At the HSE level, MgI2 (space group P6_3mc) shows a calculated band gap of 4.34 eV. At the r²SCAN+D4 level, SCl3F3 (space group I-4) shows a calculated band gap of 3.19 eV. According to r²SCAN+rVV10, Tl3Hg2Sc2F11 (space group Cmmm) (treated as non-magnetic) has a calculated band gap of 2.75 eV. According to DD-r²SCANH with spin-orbit coupling, NaLuSi2O6 (space group C2/c) has a calculated band gap of 8.84 eV. At the HSE level, AgBiCu2I6 (space group C2) shows a calculated band gap of 2.23 eV. Experiment gives AgBiCu2I6 (rhombohedral, R-3m) a band gap of 2.2 eV (film, absorption spectrum). At the r²SCAN level, NaLiSiO3 (space group Pna2_1) shows a calculated band gap of 5.23 eV. According to r²SCAN+D4, Sb6O5Cl8 (space group P1) has a calculated band gap of 2.89 eV. According to DD-RSH-CAM with spin-orbit coupling, Bi2CdS4 (space group C2/m) has a calculated band gap of 1.58 eV. According to DD-r²SCANH with spin-orbit coupling, CsIO3 (space group R3m) has a calculated band gap of 5.18 eV. In the lab, it shows a band gap of 4.2 eV (powder). According to HSE, I2O3 (space group Cmcm) has a calculated band gap of 1.69 eV. At the HSE level, CsHgIrF6 (space group Imma) shows a calculated band gap of 2.44 eV. At the GGA-PBE level, Tm4Nb2O11 (space group P1) (remark: 4f levels left out) shows a calculated band gap of 3.20 eV. According to r²SCAN, Ti2Cd3C (space group P63/mmc) has a calculated band gap of 0.00 eV. At the r²SCAN+rVV10 level, Rb2Te2 (space group Cmmm) shows a calculated band gap of 0.21 eV. According to r²SCANh, LiYBr2Cl2 (space group I-4) has a calculated band gap of 5.15 eV. At the r²SCAN+U level, BaMn3O4 (space group Ama2) shows a calculated band gap of 1.39 eV. According to r²SCAN, NaFe4Sb12 (space group Im-3) has a calculated band gap of 0.00 eV. In the lab, it shows a band gap of 0 eV (a metal, no gap). According to HSE, ordered AuI0.5Cl0.5 (space group Amm2) has a calculated band gap of 2.51 eV. According to r²SCAN, Cs2P4O11 (space group C2) has a calculated band gap of 5.53 eV. At the r²SCAN level, AuCd (space group P2_13) shows a calculated band gap of 0.00 eV. At the DD-r²SCANH level, NaSiBO4 (space group I-4) shows a calculated band gap of 10.40 eV. At the HSE level, TiSnF8 (space group C2) shows a calculated band gap of 6.41 eV. According to HSE, Ag2BaPbSe4 (space group I222) has a calculated band gap of 0.16 eV. At the r²SCAN level, LaLu2BiO6 (space group Pmn2_1) shows a calculated band gap of 3.67 eV.